Simulation summary

B2NP [R3m] was studied in PBEsol (remark: doubtful: it includes the strain energy of another functional's geometry), where its formation energy from the elements equals -0.33 eV per atom.

The (11-20) surface plane of SrMgSeTe [R3m] (4.3 Å thin film) was studied in PBE, where its ⟨dNN⟩ equals 2.710 Å, its film thickness t from the outermost nuclear positions equals 2.798 Å and its minimum interatomic distance equals 2.552 Å.

A Sb substitutional on Si (site 4 of 5) in Sn3Si5 [P1] (1-in-20 replacement) was studied in PBEsol, where its a equals 4.145 Å, its unit cell dimension b equals 7.215 Å, its cell length c equals 7.217 Å, its mean dopant-site bond length (CN = 4) equals 2.759 Å and its ΔV_atom/V_atom equals 1.970 %.

A neutral O vacancy in sodium nitrite (NaNO2) [Imm2] (32-atom supercell) was studied in HSE06@PBE (remark: doubtful), where its calculated max. energy gap near EF equals 2.462 eV. Experiment gives undoped NaNO2 (Imm2) an optical gap of 3.22 eV (77 K, optical absorption onset).

A sheet of ZrSn2Se6 was studied in rSCAN, where its conduction-band effective mass equals 0.52 m_0.

Mg4ZnO5 [I4/mmm] was studied in rigid-ion Morse (force field), where its bulk modulus equals 172 GPa.

Li2TaNbO6 [R3] was studied in PBE0@PBE, where its calculated max. energy gap near EF equals 6.159 eV and its calculated energy gap between occupied and unoccupied states equals 6.159 eV.

Neutral Te on the S site in a sheet of Ge2TeSSe2 (36-atom supercell) was studied in PBE, where its electron work function equals 5.24 eV.

A thin film exposing the (0001) face of cobalt (Co) (thickness t ≈ 14 Å) was studied in WC, where its total magnetic moment per atom equals 1.66 μ_B/atom.

CsTlI3 [Pm-3m] was studied in PBE, where its density equals 4.806 g/cm³, its ⟨dNN⟩ equals 3.402 Å, its a equals 6.284 Å and its average distance from I to its 2 nearest neighbors equals 3.142 Å.

Within PET-OMat-S (machine-learned potential), neutral Pt on the Bi site in half-Heusler lanthanum platinum bismuthide [F-43m] (relative to the pure elements, supercell of 24 atoms) is found to have an energy of formation of 1.40 eV.

GeSiCSn [R3m] was studied in PBEsol (remark: doubtful: it includes the strain energy of another functional's geometry), where its formation energy from the elements equals 0.37 eV per atom.

Within PBEsol, the (100) surface plane of WMoGe2Si2 [C2/m] (16.0 Å thin film) is found to have an electron work function of 4.50 eV.

A two-dimensional crystal of Mo2S3Se [P2_1/m] (1-layer) was studied in HSE06 (remark: doubtful), where its electron affinity (EA) equals 3.78 eV.

Within PET-OMAD-S (machine-learned potential), ReCrO6 [P4/mmm] is found to have a mean atomic volume of 12.4 A^3/atom.

A neutral I vacancy in Mg2AlN2I [I-4m2] (30-atom supercell) was studied in PBEsol, where its cell spin magnetic moment equals 0.969 Bohr magnetons and its largest on-site spin moment equals 0.019 Bohr magnetons.

Within MACE-MPA-0 (machine-learned potential), the (11-20) surface plane of TaNbC2 [P-6m2] (3.7 Å thin film) is found to have a surface energy of 2.32 J/m².

The (001) surface plane of beta-tin silicon (6.6 Å thin film) was studied in PBEsol, where its surface energy equals 1.13 J/m². In the lab, Si (Fd-3m) shows a surface energy of 1.24 J/m² (single crystal, solid-vapour).

Within revPBE, a neutral In vacancy in In2GaAlO6 [P-6m2] (relative to the pure elements, supercell of 30 atoms) (remark: doubtful: it includes the strain energy of another functional's geometry) is found to have an energy of formation of 8.23 eV.

The (100) surface plane of In5PAs4 [I-4] (9.6 Å thin film) was studied in PBEsol, where its ⟨dNN⟩ equals 2.604 Å, its film thickness t from the outermost nuclear positions equals 8.267 Å and its minimum interatomic distance equals 2.503 Å.

Within PBE, the (11-20) surface of GaAlN2 [R-3m] (4.4 Å film) (remark: doubtful: it includes the strain energy of another functional's geometry) is found to have a surface energy of 2.55 J/m².

The (0001) surface plane of beta-silicon nitride (5.8 Å thin film) was studied in non-SCC DFTB (tight binding), where its surface energy equals 1.60 J/m². Measurements on Si3N4 (phase not stated) find a mean surface energy of 1.8 J/m² (clean powder surface).

A neutral Y-on-Cu antisite in Y2AuCuSb4 [P-4m2] (32-atom cell, from the pure elements) was studied in PBEsol, where its energy of formation equals -0.57 eV.

Within PBE, Pb substituting for In in GaInO3 [R3c] (12.5% Pb) is found to have an a of 5.353 Å, a cell length c of 14.03 Å, a mean dopant-site bond length (CN = 6) of 2.333 Å and a ΔV_atom/V_atom of 1.175 %.